Calculated properties

At the r2SCAN+rVV10 level, Ba12Pt5P (#12) shows a ΔH_f of -0.70 eV/atom.

At the r2SCAN+rVV10 level, Ba4ZnBi8 (#25) shows a ΔH_f of -0.71 eV/atom.

At the r²SCAN level, KCrAlH6 (#187) shows a ΔH_f of -0.16 eV/atom.

At the r2SCAN+rVV10 level, Li2CaThTe4 (#10) shows a ΔH_f of -1.44 eV/atom.

According to r²SCAN, CaMoB4 (#191) has a ΔH_f of -0.39 eV/atom.

According to r2SCAN+rVV10, Cs3TbEr2S6 (#12) has a ΔH_f of -2.17 eV/atom.

According to r²SCAN, NiIrVS4 (#74) has a ΔH_f of -0.74 eV/atom.

At the r²SCAN level, Ba3Sr7Ga4 (C2/m) shows a ΔH_f of -0.23 eV/atom.

According to r²SCAN, Ca3MgZn4 (#123) has a ΔH_f of -0.18 eV/atom.

According to r2SCAN+rVV10, Al(NO3)(SeO4)·7H2O (#2) has a ΔH_f of -1.15 eV/atom.

At the r²SCAN level, Na4AgPu3S8 (#166) shows a ΔH_f of -1.60 eV/atom.

At the r2SCAN+rVV10 level, LiBa2AuSb2 (#187) shows a ΔH_f of -1.10 eV/atom.

Experiment gives KHCO2 (Cmcm) a formation enthalpy of -679.7 kJ/mol, or -1.409 eV/atom (298.15 K, critically evaluated thermochemical data). According to r²SCAN, KHCO2 (Cmcm) has a ΔH_f of -1.38 eV/atom.

At the r²SCAN level, Ti2Mn2Co2GeSi (#115) shows a ΔH_f of -0.43 eV/atom.

At the r²SCAN level, LaNiZn11 (#12) shows a ΔH_f of -0.24 eV/atom.

At the r2SCAN+rVV10 level, Ta3PoI7 (#156) shows a ΔH_f of -0.50 eV/atom.

At the r²SCAN level, La2IrZnIn (#11) shows a ΔH_f of -0.64 eV/atom.

According to r²SCAN, VRhSi (#62) has a ΔH_f of -0.76 eV/atom.

According to r²SCAN, Ba2InSn2 (C2/m) has a ΔH_f of -0.73 eV/atom.

At the r²SCAN level, Sr2CaMg3Sn4 (#115) shows a ΔH_f of -0.52 eV/atom.

According to r²SCAN, CaYAg10 (#47) has a ΔH_f of -0.12 eV/atom.

According to r2SCAN+rVV10, Sr2InS4 (#2) has a ΔH_f of -1.68 eV/atom.

According to r2SCAN+rVV10, Cs3Na2NpS6 (#12) has a ΔH_f of -1.28 eV/atom.

According to r²SCAN, Ta8Mo (#139) has a ΔH_f of -0.04 eV/atom.